Calculated properties

formula; space group; system; functional; remark; result; measured
LaNi2P2; I4/mmm, No. 139; -; SevenNet-l3i5 (machine-learned potential); -; volume 15.5 Å³/atom; volume = 15.47 Å³/atom (diffraction)
Cd2STe; R3m, No. 160; -; DFT (PBE); -; volume 31.0 Å³/atom; -
(11-20)-oriented AuAlTe2 surface; P3m1, No. 156; film thickness 8.8 Å; DFT (PBEsol); -; surface energy -0.02 J m⁻²; -
Cu2CdSn; P-6m2, No. 187; -; DFT (PBE); without LO-TO splitting; top zone-centre optical mode 226 1/cm; -